Simulation summary

Pb3Cl2Br4 (space group P-3m1) by rVV10 => volume 33.7 Å³/atom
tetragonal carbon dioxide (CO2) (space group P42/mnm), under an applied pressure of 6 GPa by SevenNet-0+D3(BJ) (machine-learned potential) => volume 10.5 Å³/atom; vs measured: CO2 (Pa-3) at ambient pressure: volume = 14.82 Å³/atom (150 K, diffraction)
orthorhombic titanium dinitride (TiN2) (space group Pnnm) by PBEsol => volume 9.5 Å³/atom
orthorhombic Ca2FeRu3Si2P2 (space group Ima2) by PET-OMat-S (machine-learned potential) => volume 16.1 Å³/atom